Computed values

Task: estimate the LDA result for Co2Pd2GeSi (P4mm) (remark: doubtful).
Answer: volume 13.1 Å3/atom

Q: What does SCAN give for Ca2BiTaO6 (No. 12)?
A: The volume is 13.9 Å3/atom.

Q: What does r²SCAN give for PdAu4Ag3 (I4/mmm)?
A: The volume is 17.0 Å3/atom.

Q: What does MACE-MPA-0 (machine-learned potential) give for Ba2TcO4 (No. 139)?
A: The volume is 15.8 Å3/atom.

Q: What does SCAN+rVV10 give for LuVN2 (No. 194)?
A: The volume is 10.5 Å3/atom.

Q: What does SevenNet-0 (machine-learned potential) give for Ti4NiRh (P4/mmm)?
A: The volume is 15.1 Å3/atom.

Q: What does PBEsol give for ZrTaRu2 (No. 123) (-1.2% uniaxial strain along [100])?
A: The volume is 16.1 Å3/atom.

Task: estimate the PBEsol result for SiSe2 (No. 14).
Answer: volume 25.4 Å3/atom
When SiSe2 (Ibam) is measured, the volume is 28.25 Å³/atom (diffraction).